crystal; symmetry; case; theory; remark; result; experimental value
Bi2Te3; -; ultrathin sheet, +1% in-plane biaxial strain; HSE03; -; E_vac − E_CBM 4.48 eV; -
GaAlB2As4; P-42m; -; PBE0@PBE; -; calculated band gap Eg 1.95 eV; -
α-Al2O3; R-3c; -; GGA-PBE; -; static dielectric constant κ 10.8; static permittivity = 9.8 (α, corundum)
Sn2GeSiO8; C2; (100) biaxial strain, ε = +0.75%; SevenNet-0 (machine-learned potential); -; "total energy per atom referenced to zero strain 0.135 meV atom⁻¹; half-trace of the in-plane stress tensor (compression negative) 0.175 GPa"; -
Ti3NbO8; C2/m; (100) biaxial strain, ε = -1.2%; GGA-PBEsol; -; mean atomic volume 10.6 Å^3/atom; -
InBC; P63/mmc; -; r2SCAN meta-GGA; -; "a-axis lattice constant 2.837 Å; lattice constant c 10.62 Å; D_calc 6.173 g/cc; average nearest-neighbor distance 2.038 Å"; -
TiHfS2Se2; -; ultrathin sheet, uniaxial strain of +1.6% parallel to the shortest primitive vector; PET-OMat-S (machine-learned potential); -; "total energy per atom referenced to zero strain 1.857 meV atom⁻¹; in-plane uniaxial stress (+ tensile, − compressive) 1.002 N/m"; -
WSi2; Fm-3m; -; DFT-LDA; -; N(E) within ~0.2 eV of EF 0.781 states/eV per atom; -
VC; P-6m2; -1% biaxial strain in the (0001) plane; MACE-MPA-0 (machine-learned potential); -; "total energy per atom referenced to zero strain 3.018 meV atom⁻¹; half-trace of the in-plane stress tensor (compression negative) -5.165 GPa"; -
Cr3NbTa4C4; Pm; with the lattice vectors of Ta4NbMo3C4; r2SCAN meta-GGA; -; calculated band gap Eg 0.00 eV; -
Sn2GaVMn; Cmce; -; GGA-PBE; -; mean atomic volume 17.8 Å^3/atom; -
Ga2PAs; P3m1; -; DFT-LDA; -; mean atomic volume 20.9 Å^3/atom; -
GeSiO4; Cmmm; under uniaxial strain of +1.6% in the [100] direction, other dimensions fixed; GW (G0W0 from PBE); -; calculated band gap Eg 5.33 eV; -
TiZrAs2Br2; -; ultrathin sheet; DFT-LDA; doubtful; N(E) within ~0.2 eV of EF 0.310 states/eV per atom; -
Ga2Fe6Eu3; Im-3m; -; PBE+U; -; largest local spin magnetic moment μ_spin 6.830 μB; -
MgZnSe2; R-3m; +2% uniaxial strain along [0001]; PET-OMat-S (machine-learned potential); without LO-TO splitting; highest-frequency Γ mode without LO–TO splitting 251 cm⁻¹; -
TiHfN2; P4/mmm; at 10 gigapascals; r²SCAN+rVV10; -; "N(E) within ~0.2 eV of EF 0.367 states/eV per atom; average Fermi velocity 8.086 10⁵ m/s"; -
Ru; Fm-3m; -; GGA-PBE; -; "stiffness matrix element C44 250.7 GPa; ν_VRH 0.245; longitudinal wave velocity of the polycrystalline aggregate 6.844 km/s; vt (polycrystal) 3.979 km/s; Debye temperature from elastic constants 547.2 K"; "Ru (P63/mmc): longitudinal speed of sound = 6.78 km/s (single crystal, 295 K); Ru (hcp, P63/mmc): Poisson's ratio = 0.25, transverse speed of sound = 3740 m/s; Ru (hexagonal, P63/mmc): Debye temperature = 600 K"
β-NiZn; Pm-3m; -; GGA-PBE; doubtful: the cell is unstable against strain in DFT; "stiffness matrix element C11 137.7 GPa; stiffness matrix element C12 151.2 GPa; stiffness matrix element C44 105.6 GPa"; -
MoW; C2/m; ε_[010] = +1%, uniaxial; PET-OMAD-S (machine-learned potential); -; "total energy per atom referenced to zero strain 1.264 meV atom⁻¹; stress along the uniaxial loading direction (positive for tension) 2.664 GPa"; -
CrWN2; P3m1; -; r2SCAN meta-GGA; -; magnetic moment per atom 0.51 μ_B/atom; -
Al4CuNi2Co; Pmmm; -; PET-OMat-S (machine-learned potential); -; mean atomic volume 12.2 Å^3/atom; -
FeTiTe4; P2/m; -; rVV10; -; "N(E) within ~0.4 eV of EF 0.783 states/eV per atom; largest local spin magnetic moment μ_spin 1.646 μB"; -
GeSiC2; P63mc; -; revPBE+D3; -; mean atomic volume 11.3 Å^3/atom; -
WGeSi; Cm; -; WC; -; calculated band gap Eg 0.00 eV; -
GeSi4C5; R3m; -; HSE06+D3(BJ)-ATM; -; calculated min. direct gap 3.651 eV; -
NbS2; -; ultrathin sheet; r2SCAN meta-GGA; -; N(E) within ~0.2 eV of EF 0.893 states/eV per atom; -
Li3NaH8N4; C2; at 1.5 gigapascals; HSE06 hybrid DFT; -; calculated band gap Eg 4.42 eV; -
PbGe3Se4; Cm; -; PET-OMat-S (machine-learned potential); without LO-TO splitting; highest-frequency Γ mode without LO–TO splitting 184 cm⁻¹; -
InZnScO4; R3m; -; GGA-PBE; -; effective mass of electrons 0.26 mₑ; -
Hf2Zr4C3N3; C2/m; +2.4% biaxial strain in the (100) plane; PET-OMAD-S (machine-learned potential); -; "total energy per atom referenced to zero strain 20.24 meV atom⁻¹; half-trace of the in-plane stress tensor (compression negative) 10.86 GPa"; -
Sc2CaSnO6; R3; -; SevenNet-l3i5 (machine-learned potential); -; mean atomic volume 12.8 Å^3/atom; -